Calculated properties

In experiments on Cu3NbS4 (P-43m), a = 5.501 Å (powder XRD). According to DFT-PBEsol, sulvanite Cu3NbS4 (space group P-43m) has a cell parameter a of 5.426 angstrom, a mass density of 4.280 g/cm³ and an avg. NN distance rNN of 2.316 angstrom. At the DFT-HSE06 level, ordered AlTe0.5Se0.5 (space group R3m) shows a calculated direct band gap of 2.035 eV.